DFT results

Task: estimate the DFT-PBEsol result for Cu3Ni (Pm-3m).
Answer: mean density of states in a window of roughly ±0.2 eV centred on E_F 0.574 states/eV per atom, mean Fermi speed 4.181 10⁵ m/s, Hill-averaged shear modulus G_H 61.63 GPa, aggregate Young's modulus Y (VRH) 166.7 GPa, stiffness matrix element C11 228.4 GPa and stiffness matrix element C12 167.4 GPa

Task: estimate the GAM result for cubic ScRuNiGa (F-43m, cubic).
Answer: stiffness matrix element C44 97.46 GPa, ν_VRH 0.259, longitudinal wave speed c_L in a polycrystal 5.658 km/s, polycrystalline transverse sound velocity 3.227 km/s and θ_D from the mean sound velocity 436.7 K

Task: estimate the PBE0 result for elpasolite Cs₂KAlF₆.
Answer: calculated energy band gap 9.74 eV

Q: What does r²SCAN0+SOC give for rhombohedral MgHgZn₂Se₄ (R3m, rhombohedral)?
A: The calculated energy band gap is 2.08 eV.

Task: estimate the DFT-PBEsol result for tetragonal Y₂NBi (P4/nmm, tetragonal).
Answer: incompressibility 77 GPa

Task: estimate the DD-RSH-CAM result for monoclinic Cd₃ZnSe₃Te (Cm, monoclinic) (uniaxially strained by -1.5% along [100]).
Answer: calculated minimum direct band gap 1.780 eV

Task: estimate the DFT-PBEsol result for orthorhombic Cu₂GeS₃ (Imm2, orthorhombic) (uniaxially strained by +2.4% along [001]).
Answer: lowest q = 0 optical phonon frequency ν_opt (minus sign if imaginary) 69.53 1/cm

Task: estimate the PET-OMat-S (machine-learned potential) result for Al3As2Sb (P31m) (remark: without LO-TO splitting).
Answer: highest optical phonon frequency at Γ 348 1/cm

Q: What does DFT (r2SCAN) give for L12 TiIr₃ (Pm-3m, cubic) (biaxially strained by -1% in the (001) plane)?
A: The lowest q = 0 optical phonon frequency ν_opt (minus sign if imaginary) is 130.0 1/cm.

Q: What does DFT-PBEsol give for monoclinic La₄AlPt₃Ge₄ (C2, monoclinic)?
A: The enthalpy of formation is -0.99 eV/atom.

Task: estimate the DFT (LDA) result for rhombohedral Ga₄Al₃P₇ (R3m, rhombohedral) (constrained to the Ga₄Al₃As₇ lattice).
Answer: calculated minimum direct band gap 0.994 eV

Q: What does DFT-PBEsol give for tetragonal Cd₄SnSe₅ (I4/mmm, tetragonal) (uniaxially strained by +2% along [110])?
A: The volume per atom is 23.2 Å^3/atom.

Q: What does r²SCAN+D3(BJ)-ATM give for orthorhombic LaYO3 (Pnma) (at 9 GPa) (remark: without LO-TO splitting)?
A: The highest optical phonon frequency at Γ is 658 1/cm.

Q: What does DFT-PBEsol give for orthorhombic Mg₂HgZnTe₄ (Pmm2, orthorhombic) (remark: doubtful)?
A: The one-third of the trace of the high-frequency dielectric tensor is 8.174 and the long-wavelength index of refraction (isotropic average) is 2.859.

Task: estimate the HSE06+D3(BJ) result for 1T-PtS₂.
Answer: volume per atom 16.9 Å^3/atom
When it is measured, the volume is 18.26 Å³/atom (diffraction).

Task: estimate the DFT (r2SCAN) result for tetragonal WCo₄Al₃ (I4/mmm, tetragonal) (constrained to the WRu₄Al₃ lattice) (remark: without LO-TO splitting).
Answer: highest optical phonon frequency at Γ 309 1/cm

Q: What does DFT (r2SCAN) give for HfTiN2O (I4mm)?
A: The calculated minimum direct band gap is 1.786 eV.

Q: What does hybrid DFT (HSE06) give for Fr2BiP2 (Fmmm)?
A: The ρ_calc is 5.391 g/cm^3, the average distance from each atom to its closest neighbor is 2.942 Å, the lattice parameter a is 10.36 Å, the b lattice parameter is 10.80 Å, the lattice constant c is 15.78 Å and the mean interatomic distance between bismuth and its 2 nearest neighbouring atoms is 2.576 Å.

Q: What does AM05 give for cubic LaPdSb (F-43m, cubic)?
A: The electron band mass is 0.43 m0.

Task: estimate the DFT (r2SCAN) result for monoclinic SrNa₂SiS₃Se (Cm, monoclinic).
Answer: incompressibility 28 GPa

Task: estimate the hybrid DFT (HSE06) result for orthorhombic MgHg₃Se₂Te₂ (Cmm2, orthorhombic).
Answer: calculated minimum direct band gap 0.643 eV and hole effective mass m_h* harmonically averaged over directions 0.154 m0

Q: What does DFT-PBEsol give for orthorhombic AgAl (Pmma, orthorhombic)?
A: The volume per atom is 16.1 Å^3/atom.
Experiment gives AgAl (R-3m) a volume of 17.18 Å³/atom (diffraction).

Task: estimate the MACE-MPA-0+D3(BJ) (machine-learned potential) result for monoclinic ZnHg₂O₃ (Cc, monoclinic).
Answer: enthalpy of formation -0.74 eV/atom

Q: What does MACE-MPA-0 (machine-learned potential) give for tetragonal Pb₂TiSnO₆ (P4mm, tetragonal)?
A: The enthalpy of formation is -1.99 eV/atom.